Simulation summary

r²SCAN run on ordered V3As0.25P0.75 (space group Fm-3) finished: cell volume per atom = 12 Å³/atom
PBEsol run on Pd6NiSn (space group P4/mmm) finished: cell volume per atom = 15 Å³/atom
EAM (force field) run on Co6Pd2Ni (space group C2/m) finished: cell volume per atom = 12 Å³/atom
r²SCAN run on triclinic CuWO4 (space group P-1) (remark: not the ground state) finished: cell volume per atom = 11 Å³/atom; vs observed: volume 11.02 Å³/atom (diffraction)
MACE-MPA-0+D3(BJ) (machine-learned potential) run on ZnTaNO2 (space group I4/mcm) finished: cell volume per atom = 11 Å³/atom
r²SCAN run on La2IrRu2Ni (space group C2/m) finished: cell volume per atom = 18 Å³/atom
PBEsol run on PtPd3P (space group C2/m) finished: cell volume per atom = 15 Å³/atom
r²SCAN run on SrCaSb (space group I4/mmm) finished: cell volume per atom = 35 Å³/atom
SevenNet-0 (machine-learned potential) run on V3PtS7Te (space group R3m) finished: cell volume per atom = 19 Å³/atom
PBEsol run on Ru3Co2 (space group P-3m1) finished: cell volume per atom = 12 Å³/atom
PET-OMat-S (machine-learned potential) run on RhCu5 (space group P4/mmm) finished: cell volume per atom = 12 Å³/atom
PET-OMat-S (machine-learned potential) run on ordered Ta0.5Nb0.5As2 (space group P1) finished: cell volume per atom = 18 Å³/atom
PBEsol run on IrRh4 (space group I4/m) finished: cell volume per atom = 14 Å³/atom
HISS run on Pd10ZnAg (space group C2/m) finished: cell volume per atom = 15 Å³/atom
PET-OMat-S (machine-learned potential) run on ordered Rb0.5K1.5NaAs (space group P3m1) finished: cell volume per atom = 35 Å³/atom
PET-OMat-S (machine-learned potential) run on BaPd2Au (space group R-3m) finished: cell volume per atom = 26 Å³/atom
PET-MAD-S 1.6 (machine-learned potential) run on V2AlC (space group R3m) finished: cell volume per atom = 12 Å³/atom
PBEsol run on Ta6RhNi (space group Pm-3) finished: cell volume per atom = 16 Å³/atom
PBEsol run on MnCoPt2Ni2 (space group P2/m) finished: cell volume per atom = 12 Å³/atom
CHGNet 0.3.0 (machine-learned potential) run on Gd2S3-type Y2O3 (space group Pnma) finished: cell volume per atom = 13 Å³/atom; vs observed: Y2O3 (Ia-3): volume 15.07 Å³/atom (298 K, diffraction)
r²SCAN run on RbAlS2 (space group C2/c) finished: cell volume per atom = 29 Å³/atom
r²SCAN run on IrCoZn6 (space group Pmm2) finished: cell volume per atom = 13 Å³/atom
HSE06 run on Ba2MgBi2 (space group Cmc2_1) finished: cell volume per atom = 40 Å³/atom
r²SCAN run on LaRuAsO (space group P4/nmm) finished: cell volume per atom = 18 Å³/atom